First-principles data

When a Mo-for-Ta substitution (Mo_Ta) in Mg2TaN3 [C2/m] (1 of 6 replaced) is calculated with r2SCAN, the a-axis lattice constant is 5.346 Å, the cell length b is 9.240 Å, the c-axis length is 5.360 Å, the avg. dopant–NN distance (6 neighbors) is 2.111 Å and the per-atom volume change ΔV/V_0 is -0.047 %.
We ran HSE06 on H substituting for O in AuOCl [R-3] (1 in 12) and found that its a-axis lattice constant is 13.53 Å, its c-axis length is 6.654 Å, its avg. dopant–NN distance (3 neighbors) is 2.048 Å and its per-atom volume change ΔV/V_0 is 1.041 %.
When a Ni-for-Ti substitution (Ni_Ti) (15-fold site) in Ti5Si3 [P63/mcm] (1 of 20 replaced) is calculated with r2SCAN, the a-axis lattice constant is 7.425 Å, the c-axis length is 5.113 Å, the avg. dopant–NN distance (15 neighbors) is 2.964 Å and the per-atom volume change ΔV/V_0 is -0.995 %.
Measurements on MoIr3 (P63/mmc) find a = 5.487, c = 4.385 Å (polycrystal, X-ray powder diffraction). We ran r2SCAN on D019 MoIr3 and found that its a-axis lattice constant is 5.503 Å and its c-axis length is 4.387 Å.
When a Fe-for-Ti substitution (Fe_Ti) in cubic Laves phase TiCr2 (1 of 8 replaced) is calculated with r2SCAN, the a-axis lattice constant is 6.784 Å, the avg. dopant–NN distance (16 neighbors) is 2.833 Å and the per-atom volume change ΔV/V_0 is -1.106 %.
We ran PBEsol on RhNiCu2 [R-3m] and found that its a-axis lattice constant is 2.571 Å and its c-axis length is 24.74 Å.
We ran r2SCAN on Ru substituting for Pd in PdAl2 [Fm-3m] (1 in 16) and found that its a-axis lattice constant is 5.900 Å, its avg. dopant–NN distance (8 neighbors) is 2.509 Å and its per-atom volume change ΔV/V_0 is -0.113 %.
When Ca2HgO3 [Immm] is calculated with r2SCAN, the a-axis lattice constant is 3.435 Å, the cell length b is 4.778 Å, the c-axis length is 10.19 Å, the density ρ is 6.529 g/cm³, the nearest-neighbor distance averaged over all atoms is 2.368 Å and the average distance from Hg to its 6 nearest neighbors is 2.456 Å.
When Al substituting for Ga (4-fold site) in inverse spinel CuGa2O4 [Imma] (1 in 8) is calculated with r2SCAN, the a-axis lattice constant is 5.659 Å, the cell length b is 5.768 Å, the c-axis length is 8.675 Å, the avg. dopant–NN distance (4 neighbors) is 1.809 Å and the per-atom volume change ΔV/V_0 is -0.934 %.
We ran r2SCAN on Pd substituting for Nb in A15 Nb3Si [Pm-3n] (1 in 24) and found that its a-axis lattice constant is 5.088 Å, its avg. dopant–NN distance (14 neighbors) is 2.976 Å and its per-atom volume change ΔV/V_0 is -0.583 %.
When TiSnPt2Se8 [P-1] is calculated with r2SCAN+rVV10, the a-axis lattice constant is 3.707 Å, the cell length b is 6.522 Å and the c-axis length is 11.83 Å.
We ran r2SCAN+D3(BJ) on Co substituting for W in 2H-WS2 [P63/mmc] (1 in 8) and found that its a-axis lattice constant is 3.178 Å, its c-axis length is 12.31 Å, its avg. dopant–NN distance (6 neighbors) is 2.369 Å and its per-atom volume change ΔV/V_0 is -0.114 %.
We ran r2SCAN on Na substituting for Sr (site 2 of 2) in Sr4RuGaO8 [Cmmm] (12.5% Na) (remark: not the ground state) and found that its a-axis lattice constant is 5.509 Å, its cell length b is 12.41 Å, its c-axis length is 5.510 Å, its avg. dopant–NN distance (9 neighbors) is 2.713 Å and its per-atom volume change ΔV/V_0 is -1.102 %.
When Rb3KAg2P2 [Pm] is calculated with r2SCAN, the a-axis lattice constant is 6.398 Å, the cell length b is 6.066 Å and the c-axis length is 6.509 Å.
We ran r2SCAN on a Sn-for-In substitution (Sn_In) in Pd3Cu3In2 [Pmmm] (1 of 8 replaced) and found that its a-axis lattice constant is 3.957 Å, its cell length b is 3.967 Å, its c-axis length is 7.612 Å, its avg. dopant–NN distance (12 neighbors) is 2.763 Å and its per-atom volume change ΔV/V_0 is 0.106 %.
When Sc substituting for Y in YPd5Sn [P4/mmm] (12.5% Sc) is calculated with r2SCAN, the a-axis lattice constant is 4.094 Å, the c-axis length is 7.466 Å, the avg. dopant–NN distance (12 neighbors) is 2.844 Å and the per-atom volume change ΔV/V_0 is -0.583 %.
We ran r2SCAN on an Ag-for-Cu substitution (Ag_Cu) (site 3 of 5) in Pt7Cu5 [P4mm] (with 10% silver) and found that its a-axis lattice constant is 2.762 Å, its c-axis length is 22.00 Å, its avg. dopant–NN distance (12 neighbors) is 2.768 Å and its per-atom volume change ΔV/V_0 is 1.757 %.
We ran r2SCAN on a Co-for-Al substitution (Co_Al) in RuAl2 [I4/mmm] (1 of 32 replaced) and found that its a-axis lattice constant is 3.111 Å, its c-axis length is 8.475 Å, its avg. dopant–NN distance (14 neighbors) is 2.770 Å and its per-atom volume change ΔV/V_0 is -0.363 %.
We ran r2SCAN on Hf2Co3Si4 [P21/c] and found that its a-axis lattice constant is 7.200 Å, its cell length b is 6.681 Å, its c-axis length is 5.155 Å, its density ρ is 9.167 g/cm³, its nearest-neighbor distance averaged over all atoms is 2.375 Å and its angle β between the conventional lattice vectors a and c is 109.3 degrees.
When ScZrS [P4/nmm] is calculated with r2SCAN, the a-axis lattice constant is 3.632 Å, the c-axis length is 9.207 Å, the density ρ is 4.601 g/cm³, the nearest-neighbor distance averaged over all atoms is 2.579 Å and the smallest interatomic separation is 2.577 Å.
When a (100)-oriented film of MgCdZn4O6 (film thickness ca. 13 Å, Miller indices {001} referred to the underlying tetragonal lattice) is calculated with PBEsol, the a-axis lattice constant is 3.069 Å, the cell length b is 6.186 Å, the nearest-neighbor distance averaged over all atoms is 2.124 Å and the vertical height h between the lowest and highest atoms is 11.10 Å.
When PbCdSe2 [R3m] is calculated with r2SCAN+rVV10, the a-axis lattice constant is 4.207 Å and the c-axis length is 23.32 Å.
When MgHg3S2Te2 [Cm] is calculated with r2SCAN, the a-axis lattice constant is 7.632 Å, the cell length b is 4.402 Å, the c-axis length is 14.53 Å, the density ρ is 6.532 g/cm³, the nearest-neighbor distance averaged over all atoms is 2.596 Å and the nearest-neighbor distance averaged over Mg atoms is 2.433 Å.
When an Ag-for-Cu substitution (Ag_Cu) in BaPdCuSi [R3m] (with 12.5% silver) is calculated with r2SCAN, the a-axis lattice constant is 4.278 Å, the c-axis length is 16.95 Å, the avg. dopant–NN distance (6 neighbors) is 2.669 Å and the per-atom volume change ΔV/V_0 is 0.851 %.